compound & space group & case & method & remark & result & observed \\
\hline
tetragonal CuTlSe₂ & P4̄m2, #115 & fixed CuInSe₂ cell & ωB97X & - & computed lowest direct bandgap 3.605 eV & - \\
Lu4CS2 & Cmmm & - & SevenNet-l3i5 (machine-learned potential) & without LO-TO splitting & highest phonon wavenumber at q = 0 (without LO–TO splitting) 402 cm-1 & - \\
orthorhombic YHgGa₂Al & F222, #22 & - & WC & - & average DOS within approximately ±0.4 eV of the Fermi level 0.368 states/eV per atom & - \\
tetragonal Cs₂ZnCl₄ & I4/mmm, #139 & - & PBEsol+D3 & without LO-TO splitting & highest phonon wavenumber at q = 0 (without LO–TO splitting) 232 cm-1 & - \\
trigonal ZrN₂O₆F₂ & P3̄m1, #164 & - & SevenNet-0+D3(BJ) (machine-learned potential) & without LO-TO splitting & highest phonon wavenumber at q = 0 (without LO–TO splitting) 1093 cm-1 & - \\
cubic Mg₂Ge & - & - & r2SCAN & - & G_VRH 50.08 GPa; VRH Young's modulus 116.0 GPa; stiffness matrix element C11 125.5 GPa; stiffness matrix element C12 22.17 GPa; stiffness matrix element C44 49.07 GPa; Poisson's ratio (Hill) 0.158 & shear modulus 46.9 GPa (single crystal, isotropic average of measured single-crystal elastic constants), C11 118 GPa (single crystal, 298 K, adiabatic), C12 23 GPa, C44 46.5 GPa \\
monoclinic PbBiO₂F & P2₁/m, #11 & uniaxial strain ∥ [001]: -1.5% & mBJ & - & computed lowest direct bandgap 3.316 eV & - \\
trigonal HfPtSSe₃ & P3m1, #156 & - & rVV10 & - & lowest ω_opt(Γ) (< 0 if imaginary) 23.26 cm-1 & - \\
tetragonal TiPdAu & I4mm, #107 & (110)-plane biaxial strain: -0.5% & PET-OMAD-S (machine-learned potential) & - & lowest ω_opt(Γ) (< 0 if imaginary) 135.8 cm-1 & - \\
rhombohedral TeSeO₆ & R3̄, #148 & - & LDA & - & lowest ω_opt(Γ) (< 0 if imaginary) 216.0 cm-1 & - \\
AuIn & Pnma & - & r2SCAN & without LO-TO splitting & highest phonon wavenumber at q = 0 (without LO–TO splitting) 142 cm-1 & - \\
hexagonal CaPdAs & P6̄m2, #187 & - & rMS-RPBEl & - & average DOS within approximately ±0.2 eV of the Fermi level 0.432 states/eV per atom; average vF 6.667 10⁵ m/s & - \\
monoclinic Zn₂HgSe₂Te & Cm, #8 & [100], [010] shear strain component = +1.5% & r2SCAN & - & lowest ω_opt(Γ) (< 0 if imaginary) 21.36 cm-1 & - \\
YSc2In2N5 & Cm & +3% biaxial strain in the (001) plane & r2SCAN & - & lowest ω_opt(Γ) (< 0 if imaginary) 96.54 cm-1; mean electronic dielectric constant ε∞ 8.527; long-wavelength refractive index n∞ averaged over polarisation directions 2.920 & - \\
tetragonal ordered Ba₀.₅Sr₀.₅Mo₀.₅W₀.₅O₄ & I4̄m2, #119 & - & LDA+U & - & stiffness matrix element C44 16.59 GPa; maximum phonon frequency at Γ (simulation cell) 950.3 cm-1; mixing energy relative to BaSrMo₂O₈ and BaSrW₂O₈ in the I4̄m2 structure -0.997 meV per atom; Poisson's ratio (Hill) 0.381; longitudinal sound velocity vl (polycrystalline) 4.295 km/s; isotropic aggregate VS 1.885 km/s & - \\
trigonal Sn₃C₃Si₂ & P3m1, #156 & - & HSE06 & - & formation energy per atom 0.81 eV per atom & - \\
tetragonal CaPdAlSi₂ & I4̄m2, #119 & - & PBEsol & - & lowest ω_opt(Γ) (< 0 if imaginary) 97.37 cm-1 & - \\
orthorhombic InAlO₃ & Pmn2₁, #31 & - & SevenNet-0 (machine-learned potential) & - & formation energy per atom -2.10 eV per atom & - \\
monoclinic K₂SnBr₄ & C2/m, #12 & - & TPSS & - & direction-averaged hole mass mh (harmonic mean) 0.965 m_0 & - \\
rhombohedral Ga₂Al₃As₄N & R3m, #160 & - & r2SCAN & - & formation energy per atom -0.48 eV per atom & - \\
orthorhombic SrCaMgPAs & Cmc2₁, #36 & under 1 GPa pressure & HSE06 & - & computed lowest direct bandgap 1.980 eV & - \\
wurtzite BP & - & uniaxial [112̄0] strain of +3%, laterally clamped & r2SCAN & - & energy relative to the unstrained structure 13.03 meV per atom; uniaxial stress σ (positive in tension) 11.80 GPa & - \\
cubic Fr₂MoCuI₆ & Fm3̄m, #225 & under 1.5 GPa pressure & HSE06 & not the ground state & mean atomic volume 36.5 A^3/atom & - \\
TaMoCN & P-3m1 & - & HSE06 & - & incompressibility 350 GPa & - \\